Relaxed structures from a DFT study of Be on Nb's site in Nb2O5 (C2/c)

They can include metastable forms and reference structures, such as a clean host or a free molecule. Learned potentials proposed many of the starting structures, and made any amorphous part.

A periodic cell (BeNb19O50, charge -3), relaxed in r2SCAN with forces of up to 0.25 eV/Å left:
70
Lattice="6.3972 -7.3394 0.0298 -7.8231 -2.4465 5.3619 -4.9713 -7.3394 -5.4214" pbc="T T T"
Be 2.189 -12.908 -4.189
Nb -0.64 -13.565 -4.066
O -5.262 -6.729 -4.111
Nb -3.534 -11.106 -4.028
O -1.705 -15.083 -3.409
O -1.734 -10.17 -3.413
O 2.148 -11.929 -2.965
O -4.248 -9.523 -2.906
O -7.089 -10.074 -2.561
O -0.702 -12.539 -2.531
O -0.686 -7.646 -2.485
O -3.234 -11.9 -2.015
O 3.158 -9.435 -2
O -3.218 -6.998 -1.878
O -6.024 -12.657 -1.408
Nb -1.48 -11.049 -1.372
Nb 2.124 -11.014 -1.402
O 0.355 -10.297 -1.395
Nb -7.809 -8.534 -1.387
Nb -4.238 -8.504 -1.388
O -6.038 -7.786 -1.406
Nb -1.488 -6.105 -1.402
Nb 2.13 -6.059 -1.321
O 0.366 -5.383 -1.306
Nb -4.323 -13.588 -1.249
O -8.795 -11.902 -0.787
O -2.403 -14.317 -0.686
O -2.446 -9.443 -0.701
O 3.961 -6.982 -0.673
O -2.445 -4.518 -0.708
O -5.012 -14.919 -0.158
O -4.973 -10.038 -0.194
O 1.448 -7.641 -0.178
O -4.952 -5.18 -0.219
O 1.429 -2.766 -0.154
O -7.805 -14.387 0.154
O -1.365 -11.942 0.193
O -7.758 -9.493 0.151
O -1.405 -7.052 0.193
O -1.421 -2.154 0.175
O -10.236 -10.27 0.547
O -3.92 -12.57 0.685
O -3.956 -7.694 0.711
O 2.461 -5.275 0.691
O -3.949 -2.82 0.667
O -6.764 -11.766 1.249
Nb -8.636 -11.015 1.298
Nb -5.019 -11.05 1.323
O -0.356 -9.341 1.33
Nb -2.153 -8.596 1.313
O -6.738 -6.884 1.321
Nb -8.57 -6.198 1.332
O -0.366 -4.443 1.328
Nb -2.149 -3.719 1.318
Nb 1.425 -8.616 1.364
Nb -4.994 -6.118 1.362
O -3.167 -10.131 2
O -3.128 -5.266 1.979
O -9.419 -7.665 2.059
O -5.694 -9.529 2.511
O 0.742 -7.102 2.53
O -5.635 -4.639 2.553
O -8.505 -5.134 2.842
O -2.107 -7.627 2.863
O -4.637 -7 3.368
O -4.638 -2.097 3.367
Nb -2.854 -10.979 4.009
O -1.077 -10.23 4.025
Nb -2.82 -6.074 4.031
Nb -5.693 -3.584 4.136

A periodic cell (BeNb19O50, charge -1), relaxed in r2SCAN with forces of up to 0.27 eV/Å left:
70
Lattice="6.3972 -7.3394 0.0298 -7.8231 -2.4465 5.3619 -4.9713 -7.3394 -5.4214" pbc="T T T"
Nb -3.556 -11.003 -4.17
Nb -0.634 -13.532 -4.061
O -5.368 -6.851 -3.849
O -1.772 -10.115 -3.458
Be -3.917 -6.226 -3.518
O -1.758 -15.027 -3.37
O 2.196 -12.018 -2.946
O -4.298 -9.476 -2.95
O -0.77 -12.446 -2.543
O -7.107 -10.045 -2.531
O -0.729 -7.616 -2.529
O -3.28 -11.784 -2.103
O -3.285 -6.928 -2.092
O 3.178 -9.435 -2.03
Nb -4.14 -13.266 -1.403
Nb 2.187 -11.032 -1.44
Nb -1.35 -10.908 -1.415
O 0.411 -10.2 -1.398
Nb -7.832 -8.502 -1.398
Nb -4.234 -8.492 -1.429
Nb -1.437 -6.05 -1.423
O -6.002 -12.802 -1.284
O -6.065 -7.81 -1.315
Nb 2.141 -6.049 -1.334
O 0.363 -5.351 -1.302
O -2.474 -9.383 -0.766
O -2.525 -14.305 -0.685
O -8.848 -11.87 -0.745
O 3.934 -6.961 -0.653
O -2.453 -4.507 -0.695
O 1.367 -2.707 -0.288
O -4.982 -10.067 -0.246
O 1.42 -7.588 -0.166
O -4.97 -5.138 -0.234
O -7.82 -14.415 0.139
O -1.45 -11.888 0.104
O -1.459 -7.045 0.144
O -7.888 -9.484 0.153
O -1.417 -2.138 0.172
O -10.828 -8.906 0.5
O -3.999 -12.636 0.645
O -10.408 -10.294 0.599
O -3.968 -7.661 0.656
O 2.405 -5.208 0.666
O -3.943 -2.774 0.666
O -6.747 -11.774 1.292
Nb -8.518 -11.036 1.287
Nb -4.967 -11.007 1.304
O -0.368 -9.304 1.316
Nb -2.151 -8.554 1.305
O -6.742 -6.832 1.286
Nb -8.555 -6.138 1.312
Nb -4.98 -6.104 1.326
Nb -2.158 -3.684 1.337
Nb 1.43 -8.593 1.35
O -0.376 -4.405 1.351
O -3.204 -10.104 1.95
O -3.141 -5.231 1.999
O -9.365 -7.571 2.124
O -5.718 -9.521 2.498
O -5.666 -4.583 2.502
O 0.695 -7.089 2.608
O -2.14 -7.594 2.849
O -8.495 -5.043 2.792
O -4.648 -2.072 3.346
O -4.653 -6.974 3.35
Nb -2.88 -10.965 4.013
O -1.136 -10.151 3.977
Nb -2.864 -6.06 4.045
Nb -5.76 -3.513 4.017

A periodic cell (BeNb19O50, charge +1), relaxed in r2SCAN with forces of up to 0.69 eV/Å left:
70
Lattice="6.3972 -7.3394 0.0298 -7.8231 -2.4465 5.3619 -4.9713 -7.3394 -5.4214" pbc="T T T"
Nb -3.556 -11.014 -4.156
Nb -0.628 -13.528 -4.097
O -5.313 -6.8 -3.946
O -1.736 -15.027 -3.402
O -1.753 -10.103 -3.43
Be -4.057 -6.162 -3.271
O 2.138 -11.974 -2.858
O -4.294 -9.49 -2.942
O -0.763 -12.447 -2.568
O -7.102 -10.069 -2.549
O -0.73 -7.658 -2.513
O -3.278 -11.791 -2.122
O 3.173 -9.418 -2.024
O -3.319 -6.928 -2.014
Nb -1.341 -10.891 -1.474
O 0.295 -5.363 -1.459
Nb -4.167 -13.266 -1.434
Nb 2.186 -10.973 -1.362
Nb -4.256 -8.562 -1.393
Nb -7.807 -8.52 -1.426
O -6.044 -7.794 -1.361
Nb -1.484 -6.139 -1.364
Nb 2.091 -6.045 -1.365
O -6.03 -12.798 -1.327
O 0.384 -10.183 -1.333
O -2.444 -9.403 -0.756
O -2.552 -14.343 -0.731
O -8.88 -11.829 -0.738
O 3.948 -6.971 -0.679
O -2.441 -4.533 -0.734
O -4.961 -10.11 -0.236
O 1.412 -7.574 -0.186
O -4.974 -5.158 -0.224
O 1.418 -2.588 -0.203
O -7.853 -14.383 0.126
O -1.487 -11.931 0.1
O -7.785 -9.498 0.127
O -1.42 -7.055 0.187
O -1.413 -2.159 0.157
O -4.037 -12.703 0.629
O 2.397 -5.199 0.626
O -10.309 -9.978 0.669
O -3.946 -7.712 0.664
O -3.933 -2.779 0.664
O -10.539 -8.544 0.927
Nb -8.501 -6.068 1.179
O -6.751 -11.795 1.321
Nb -4.968 -11.058 1.323
Nb -8.489 -11.023 1.275
O -0.349 -9.316 1.332
Nb -2.142 -8.623 1.341
Nb 1.437 -8.568 1.343
O -6.767 -6.877 1.254
Nb -4.962 -6.174 1.291
O -0.364 -4.418 1.3
Nb -2.152 -3.702 1.322
O -9.495 -7.886 1.777
O -3.161 -10.182 1.946
O -3.171 -5.245 1.976
O -5.717 -4.594 2.425
O -5.682 -9.527 2.476
O 0.683 -7.091 2.578
O -8.59 -5.218 2.785
O -2.173 -7.623 2.861
O -4.69 -6.958 3.341
O -4.651 -2.066 3.348
Nb -5.712 -3.586 3.926
Nb -2.864 -10.962 4.02
O -1.097 -10.201 3.969
Nb -2.888 -6.06 4.02

A periodic cell (BeNb19O50, charge +3), relaxed in r2SCAN with forces of up to 0.55 eV/Å left:
70
Lattice="6.3972 -7.3394 0.0298 -7.8231 -2.4465 5.3619 -4.9713 -7.3394 -5.4214" pbc="T T T"
Nb -3.475 -10.95 -4.155
Nb -0.574 -13.518 -4.118
O -5.335 -6.918 -3.975
Be -3.984 -7.611 -3.542
O -1.764 -10.066 -3.437
O -1.759 -14.983 -3.34
O -4.239 -9.176 -3.045
O -0.754 -12.436 -2.569
O -0.778 -7.598 -2.576
O -7.089 -10.012 -2.495
O -3.286 -11.66 -2.07
O 3.162 -9.504 -2.028
O -3.348 -7.044 -2.036
Nb -1.299 -10.901 -1.481
O 0.466 -10.21 -1.441
Nb -7.847 -8.417 -1.405
Nb -1.619 -6.186 -1.397
O 0.216 -5.384 -1.439
Nb -4.188 -13.08 -1.295
O -6.062 -12.724 -1.301
O -6.057 -7.818 -1.26
Nb 2.001 -5.979 -1.32
Nb -4.289 -8.666 -1.214
Nb 2.227 -10.773 -0.886
O -2.541 -14.225 -0.708
O -8.914 -11.835 -0.741
O -2.436 -9.421 -0.703
O -2.501 -4.527 -0.673
O 3.923 -6.965 -0.64
O -4.988 -5.181 -0.312
O 1.369 -2.661 -0.277
O -5.01 -10.193 -0.229
O 1.39 -7.534 -0.13
O -7.817 -14.382 0.138
O -1.431 -11.859 0.117
O -7.942 -9.46 0.145
O -10.595 -8.647 0.207
O -1.467 -7.053 0.187
O -1.475 -2.19 0.182
O 2.388 -5.166 0.627
O -3.984 -12.583 0.668
O -10.598 -10.071 0.686
O -3.967 -7.724 0.66
O -4.005 -2.708 0.764
Nb -8.456 -11 1.23
O -10.887 -7.8 1.246
O -6.761 -11.821 1.342
O -6.752 -6.861 1.288
Nb -4.955 -6.149 1.27
Nb -8.443 -5.971 1.253
O -0.336 -9.3 1.374
Nb -2.118 -8.63 1.352
Nb -2.03 -3.696 1.425
Nb -5.011 -11.009 1.465
Nb 1.334 -8.305 1.527
O -0.285 -4.385 1.468
O -3.192 -10.146 2.019
O -9.652 -7.519 1.981
O -3.18 -5.209 1.977
O -5.73 -4.571 2.341
O -5.734 -9.52 2.517
O 0.614 -6.982 2.691
O -8.498 -5.099 2.836
O -2.177 -7.59 2.859
O -4.719 -6.943 3.334
O -4.668 -2.073 3.354
Nb -5.701 -3.63 3.881
O -1.087 -10.193 4.023
Nb -2.901 -6.08 4.008
Nb -2.839 -10.916 4.065

A periodic cell (BeNb19O50, charge -2, atomic moments summing to 0.8 μB), relaxed in r2SCAN with forces of up to 0.25 eV/Å left:
70
Lattice="6.3972 -7.3394 0.0298 -7.8231 -2.4465 5.3619 -4.9713 -7.3394 -5.4214" pbc="T T T"
Be 2.177 -12.911 -4.19
Nb -0.647 -13.567 -4.073
O -5.268 -6.702 -4.094
Nb -3.557 -11.121 -3.99
O -1.7 -15.095 -3.383
O -1.734 -10.134 -3.416
O 2.166 -11.938 -2.969
O -4.266 -9.515 -2.904
O -0.726 -12.52 -2.545
O -7.106 -10.087 -2.535
O -0.651 -7.653 -2.482
O -3.239 -11.874 -2.04
O 3.172 -9.435 -1.993
O -3.197 -6.998 -1.923
O -6.024 -12.685 -1.396
Nb -1.47 -11.055 -1.355
Nb 2.13 -11.013 -1.415
O 0.358 -10.301 -1.395
Nb -7.812 -8.529 -1.389
Nb -4.212 -8.484 -1.4
O -6.048 -7.813 -1.37
Nb -1.474 -6.087 -1.404
Nb 2.136 -6.058 -1.336
O 0.371 -5.372 -1.318
Nb -4.334 -13.617 -1.231
O -8.804 -11.881 -0.767
O -2.401 -14.312 -0.693
O -2.46 -9.448 -0.704
O 3.956 -6.974 -0.664
O -2.444 -4.516 -0.714
O -4.996 -14.956 -0.15
O -4.991 -10.049 -0.21
O 1.448 -7.639 -0.187
O -4.946 -5.196 -0.242
O 1.463 -2.638 -0.079
O -7.823 -14.379 0.152
O -1.364 -11.948 0.199
O -7.903 -9.515 0.172
O -1.411 -7.057 0.175
O -1.421 -2.136 0.2
O -10.274 -10.224 0.61
O -3.902 -12.582 0.669
O -3.949 -7.712 0.695
O 2.435 -5.252 0.684
O -3.95 -2.818 0.673
O -6.705 -11.798 1.287
Nb -4.947 -11.029 1.309
O -0.349 -9.341 1.325
Nb -2.136 -8.589 1.313
O -6.731 -6.891 1.313
Nb -8.566 -6.213 1.345
Nb -4.98 -6.151 1.323
O -0.378 -4.426 1.3
Nb -2.178 -3.703 1.325
Nb -8.496 -11.091 1.353
Nb 1.42 -8.597 1.359
O -3.157 -10.138 1.993
O -9.417 -7.691 2.033
O -3.148 -5.262 1.975
O -5.684 -9.525 2.496
O 0.751 -7.093 2.526
O -5.663 -4.647 2.505
O -2.112 -7.617 2.855
O -8.507 -5.15 2.864
O -4.645 -6.988 3.355
O -4.662 -2.104 3.392
Nb -2.859 -10.99 4.021
O -1.081 -10.229 4.006
Nb -2.842 -6.063 4.032
Nb -5.714 -3.626 4.045

A periodic cell (BeNb19O50, atomic moments summing to 0.9 μB), relaxed in r2SCAN with forces of up to 1.06 eV/Å left:
70
Lattice="6.3972 -7.3394 0.0298 -7.8231 -2.4465 5.3619 -4.9713 -7.3394 -5.4214" pbc="T T T"
Nb -3.553 -11 -4.165
Nb -0.647 -13.518 -4.067
O -5.361 -6.82 -3.846
O -1.767 -10.1 -3.458
O -1.753 -15.022 -3.361
Be -4.006 -6.174 -3.317
O -4.294 -9.473 -2.959
O 2.167 -11.974 -2.887
O -0.77 -12.436 -2.555
O -7.12 -10.054 -2.529
O -0.754 -7.614 -2.547
O -3.277 -11.783 -2.116
O 3.198 -9.411 -2.007
O -3.316 -6.922 -2.033
Nb -4.147 -13.26 -1.407
Nb 2.183 -10.973 -1.387
Nb -1.353 -10.917 -1.407
O 0.397 -10.184 -1.351
Nb -7.829 -8.509 -1.402
Nb -4.236 -8.529 -1.414
Nb -1.436 -6.042 -1.422
O -6.013 -12.797 -1.289
O -6.064 -7.824 -1.307
Nb 2.141 -6.044 -1.344
O 0.361 -5.344 -1.316
O -2.475 -9.397 -0.759
O -2.563 -14.343 -0.684
O -8.872 -11.84 -0.738
O 3.95 -6.951 -0.658
O -2.438 -4.499 -0.694
O -4.955 -5.161 -0.252
O 1.401 -2.661 -0.271
O -4.987 -10.098 -0.244
O 1.429 -7.581 -0.17
O -7.835 -14.394 0.13
O -1.472 -11.924 0.095
O -1.452 -7.057 0.135
O -7.906 -9.504 0.151
O -1.405 -2.127 0.188
O -4.005 -12.649 0.649
O -10.47 -10.149 0.576
O -10.938 -8.868 0.619
O -3.957 -7.71 0.654
O 2.409 -5.199 0.661
O -3.937 -2.771 0.671
Nb -8.457 -11.065 1.291
Nb -4.922 -11.006 1.323
O -0.352 -9.318 1.327
Nb -2.123 -8.558 1.306
O -6.751 -6.857 1.268
Nb -8.56 -6.152 1.322
Nb -4.973 -6.167 1.272
O -0.367 -4.403 1.343
Nb -2.157 -3.694 1.337
O -6.729 -11.79 1.361
Nb 1.433 -8.574 1.353
O -3.18 -10.119 1.948
O -3.158 -5.235 1.988
O -9.405 -7.619 2.077
O -5.699 -4.599 2.386
O -5.707 -9.513 2.49
O 0.687 -7.085 2.604
O -8.501 -5.076 2.809
O -2.146 -7.593 2.852
O -4.666 -6.957 3.338
O -4.665 -2.083 3.351
Nb -5.729 -3.604 3.899
Nb -2.848 -10.954 4.036
O -1.086 -10.168 3.99
Nb -2.871 -6.059 4.027

A periodic cell (BeNb19O50, charge +2, atomic moments summing to 0.9 μB), relaxed in r2SCAN with forces of up to 0.28 eV/Å left:
70
Lattice="6.3972 -7.3394 0.0298 -7.8231 -2.4465 5.3619 -4.9713 -7.3394 -5.4214" pbc="T T T"
Nb -3.559 -11.02 -4.172
Nb -0.658 -13.524 -4.114
O -5.34 -6.796 -3.924
O -1.743 -15.035 -3.384
O -1.746 -10.091 -3.449
O -4.285 -9.475 -2.971
Be -4.282 -6.143 -3.038
O 2.131 -11.96 -2.849
O -0.776 -12.446 -2.575
O -7.101 -10.079 -2.536
O -0.755 -7.679 -2.522
O -3.282 -11.783 -2.134
O 3.196 -9.419 -2.012
O -3.356 -6.925 -2.015
Nb -1.326 -10.869 -1.509
O 0.288 -5.382 -1.464
Nb -4.175 -13.255 -1.442
Nb -4.248 -8.608 -1.394
Nb -7.816 -8.515 -1.44
Nb -1.481 -6.165 -1.363
Nb 2.087 -6.053 -1.376
O -6.043 -12.788 -1.332
Nb 2.213 -10.957 -1.339
O 0.394 -10.178 -1.339
O -6.048 -7.828 -1.34
O -2.447 -9.398 -0.765
O -2.552 -14.342 -0.736
O -8.899 -11.813 -0.715
O 3.953 -6.972 -0.675
O -2.433 -4.546 -0.741
O -4.966 -10.146 -0.25
O 1.415 -7.583 -0.188
O -4.97 -5.176 -0.248
O 1.413 -2.592 -0.221
O -7.855 -14.372 0.127
O -1.467 -11.894 0.093
O -7.851 -9.522 0.133
O -1.413 -7.053 0.199
O -1.406 -2.158 0.179
O -4.014 -12.703 0.621
O 2.389 -5.209 0.615
O -10.309 -9.762 0.707
O -3.941 -7.739 0.656
O -3.932 -2.786 0.665
O -10.431 -8.453 0.89
O -6.771 -6.892 1.234
Nb -8.463 -6.002 1.157
Nb -8.381 -11.069 1.275
Nb -4.902 -11.045 1.335
O -0.349 -9.325 1.33
Nb -2.13 -8.615 1.346
Nb 1.431 -8.566 1.348
Nb -4.958 -6.205 1.256
O -0.364 -4.42 1.302
Nb -2.157 -3.707 1.331
O -6.695 -11.843 1.365
O -9.479 -7.871 1.775
O -3.145 -10.189 1.948
O -3.195 -5.245 1.976
O -5.767 -4.604 2.342
O -5.686 -9.54 2.461
O 0.674 -7.105 2.587
O -8.571 -5.215 2.792
O -2.181 -7.627 2.87
O -4.706 -6.954 3.334
O -4.665 -2.096 3.353
Nb -5.711 -3.651 3.853
Nb -2.84 -10.967 4.043
O -1.075 -10.207 3.989
Nb -2.897 -6.063 4.013

A periodic cell (BeNb19O50, charge +2, atomic moments summing to 0.9 μB), relaxed in r2SCAN with forces of up to 0.50 eV/Å left:
70
Lattice="6.3972 -7.3394 0.0298 -7.8231 -2.4465 5.3619 -4.9713 -7.3394 -5.4214" pbc="T T T"
O 1.17 -13.967 -4.075
Nb -0.898 -13.411 -4.08
Nb -3.545 -10.909 -4.113
O 2.138 -13.009 -3.884
Be -2.699 -6.579 -3.642
O -1.71 -15.038 -3.444
O -1.731 -10.154 -3.412
O 1.765 -11.942 -3.19
O -4.274 -9.437 -2.962
O -7.085 -10.057 -2.553
O -0.811 -12.531 -2.504
O -0.654 -7.615 -2.535
O -3.246 -11.777 -2.07
O 3.149 -9.49 -2.07
O -3.122 -7.004 -2.101
Nb -4.137 -13.239 -1.373
O 0.429 -10.279 -1.426
Nb -7.787 -8.531 -1.404
Nb -4.232 -8.455 -1.403
O -6.021 -7.753 -1.437
Nb 2.176 -6.098 -1.408
O 0.402 -5.335 -1.356
O -5.993 -12.81 -1.316
Nb -1.385 -10.922 -1.336
Nb -1.355 -6.086 -1.323
Nb 2.22 -10.848 -1.101
O -8.837 -11.867 -0.763
O -2.595 -14.4 -0.683
O -2.43 -9.401 -0.739
O 3.946 -6.992 -0.712
O -2.44 -4.543 -0.724
O -4.92 -10.079 -0.276
O -4.967 -5.216 -0.309
O 1.398 -2.698 -0.261
O 1.429 -7.596 -0.179
O -7.86 -14.405 0.107
O -1.502 -11.981 0.132
O -7.732 -9.494 0.12
O -1.446 -2.168 0.146
O -1.391 -7.056 0.207
O -4.013 -12.702 0.631
O -10.242 -10.107 0.634
O -3.945 -7.678 0.638
O -3.984 -2.798 0.627
O 2.417 -5.22 0.687
O -6.742 -11.787 1.232
Nb -8.539 -11.044 1.279
Nb -4.993 -11.047 1.266
O -0.373 -9.34 1.282
Nb -2.186 -8.604 1.326
O -6.76 -6.859 1.269
Nb -8.583 -6.231 1.319
Nb -4.991 -6.101 1.303
Nb -2.064 -3.718 1.341
Nb 1.328 -8.487 1.409
O -0.313 -4.439 1.376
O -3.172 -10.174 1.972
O -9.555 -7.77 1.976
O -3.14 -5.23 1.952
O -5.7 -9.534 2.428
O -5.65 -4.58 2.485
O 0.681 -7.076 2.587
O -8.552 -5.181 2.813
O -2.136 -7.636 2.861
O -4.65 -6.988 3.319
O -4.627 -2.062 3.319
Nb -2.806 -10.958 3.99
O -1.057 -10.202 4.046
Nb -2.859 -6.08 4.003
Nb -5.64 -3.558 4.035

A periodic cell (BeNb47O120, charge -3), relaxed in r2SCAN:
168
Lattice="-12.7944 0 -0.0595 -3.5454 7.3394 -10.813 -3.5454 -7.3394 -10.813" pbc="T T T"
O -7.424 0.636 -20.308
O -10.239 -0.386 -19.619
O -12.787 0.263 -19.098
O -15.623 -0.317 -18.731
O -11.764 -2.093 -18.261
O -18.156 0.339 -18.14
Nb -16.412 1.236 -17.67
Nb -9.966 -1.16 -17.597
Nb -6.389 -1.152 -17.608
O -8.187 -0.442 -17.598
Nb -12.813 1.268 -17.555
O -14.577 1.956 -17.546
O -17.385 -2.097 -16.964
O -17.379 2.82 -16.953
O -10.972 0.362 -16.923
O -7.11 -2.725 -16.426
O -13.475 -0.295 -16.38
O -7.094 2.149 -16.424
O -9.96 -2.174 -16.068
O -16.359 0.286 -16.056
O -9.94 2.718 -16.041
O -12.471 -2.836 -15.56
O -6.109 -0.382 -15.505
O -12.468 2.1 -15.532
O -8.866 -4.443 -14.898
Nb -10.648 -3.715 -14.895
Nb -7.081 -3.689 -14.888
O -15.296 -2.015 -14.926
Nb -13.502 -1.321 -14.854
Nb -17.057 -1.228 -14.941
O -8.894 0.458 -14.894
Nb -10.703 1.176 -14.876
Nb -7.115 1.17 -14.878
O -15.286 2.905 -14.888
Nb -17.075 3.616 -14.925
Nb -13.519 3.682 -14.851
O -5.298 -2.8 -14.221
O -11.698 -0.368 -14.245
O -5.298 2.075 -14.209
O -11.644 4.505 -14.239
O -14.19 -4.643 -13.734
O -7.828 -2.172 -13.717
O -14.23 0.257 -13.72
O -7.809 2.729 -13.715
O -14.147 5.157 -13.688
O -17.056 -5.161 -13.398
O -10.637 -2.748 -13.357
O -17.072 -0.287 -13.373
O -17.075 4.602 -13.383
O -10.641 2.143 -13.336
O -13.177 -2.107 -12.856
O -6.783 -4.531 -12.84
O -6.809 0.365 -12.826
O -13.164 2.779 -12.849
O -6.788 5.259 -12.832
Nb -11.364 -6.07 -12.189
Nb -7.801 -6.068 -12.181
O -9.581 -5.335 -12.209
Nb -4.988 -3.588 -12.178
O -15.999 -2.872 -12.23
Nb -11.469 -1.251 -12.179
Nb -7.873 -1.176 -12.182
O -9.632 -0.481 -12.22
Nb -14.206 1.258 -12.2
Nb -4.995 1.252 -12.166
O -16.002 1.974 -12.211
Nb -11.362 3.696 -12.176
Nb -7.8 3.712 -12.175
O -9.574 4.434 -12.188
Nb -4.984 6.153 -12.172
Nb -14.298 -3.813 -12.076
Nb -14.209 6.23 -12.116
O -12.356 5.211 -11.588
O -12.364 -4.526 -11.517
O -6.01 -2.061 -11.513
O -12.419 0.354 -11.519
O -6.005 2.809 -11.513
O -14.941 4.572 -11.081
O -14.975 -5.145 -10.996
O -8.523 -2.718 -11.006
O -14.935 -0.28 -11.031
O -8.529 2.159 -11.019
O -8.517 7.079 -11.011
O -11.319 -7.042 -10.656
O -4.993 -4.573 -10.643
O -11.33 -2.15 -10.63
O -4.984 0.283 -10.623
O -11.358 2.708 -10.635
O -4.972 5.183 -10.626
O -13.805 6.841 -10.264
O -7.505 -5.244 -10.158
O -13.875 -2.795 -10.153
O -13.898 2.078 -10.154
O -7.509 -0.362 -10.138
O -7.504 4.533 -10.135
Be -15.609 -5.566 -9.671
Nb -5.651 -6.205 -9.48
O -10.29 -4.44 -9.478
Nb -12.114 -3.761 -9.463
Nb -8.517 -3.738 -9.48
O -3.913 -1.991 -9.46
Nb -14.915 -1.271 -9.502
Nb -5.704 -1.281 -9.478
O -10.305 0.448 -9.476
Nb -12.095 1.178 -9.494
Nb -8.526 1.176 -9.481
O -3.925 2.904 -9.465
Nb -14.933 3.636 -9.524
Nb -5.712 3.639 -9.465
O -10.322 5.362 -9.547
Nb -12.194 6.127 -9.513
Nb -8.585 6.076 -9.478
O -6.72 -2.802 -8.812
O -13.125 -0.359 -8.833
O -6.72 2.081 -8.82
O -13.111 4.499 -8.839
O -12.978 -5.229 -8.745
O -2.834 -4.585 -8.38
O -9.238 -2.162 -8.316
O -2.851 0.275 -8.294
O -9.242 2.724 -8.326
O -2.832 5.177 -8.329
O -12.075 -2.692 -7.951
O -12.088 2.151 -7.951
O -5.714 -5.16 -7.942
O -5.693 -0.281 -7.947
O -5.686 4.598 -7.921
O -14.613 -2.093 -7.467
O -14.615 2.802 -7.467
O -8.236 -4.532 -7.428
O -8.208 0.361 -7.44
Nb -6.389 -3.667 -6.778
Nb -2.819 -3.684 -6.817
O -4.606 -2.93 -6.763
Nb -12.784 -1.2 -6.8
Nb -9.217 -1.198 -6.778
O -11.009 -0.454 -6.771
Nb -6.403 1.256 -6.776
Nb -2.828 1.26 -6.757
O -4.618 1.984 -6.771
Nb -12.812 3.722 -6.814
Nb -9.233 3.707 -6.786
O -11.016 4.429 -6.795
O -13.833 0.354 -6.153
O -7.425 -2.093 -6.123
O -7.425 2.799 -6.135
O -9.957 -2.716 -5.607
O -3.564 -0.279 -5.604
O -9.947 2.155 -5.639
O -12.802 2.718 -5.283
O -12.797 -2.166 -5.249
O -6.39 0.275 -5.243
O -2.532 -2.809 -4.711
O -8.911 -0.359 -4.727
O -2.527 2.085 -4.721
O -5.331 -1.99 -4.076
Nb -7.129 -1.275 -4.074
Nb -3.548 -1.275 -4.075
O -11.732 0.454 -4.105
Nb -13.518 1.185 -4.112
Nb -9.951 1.2 -4.082
O -1.746 -0.362 -3.399
O -8.123 2.078 -3.438
O -4.256 0.271 -2.897
O -7.1 -0.286 -2.541
O -9.614 0.371 -2.048
O -12.458 -0.454 -1.45
O -2.448 0.366 -0.7
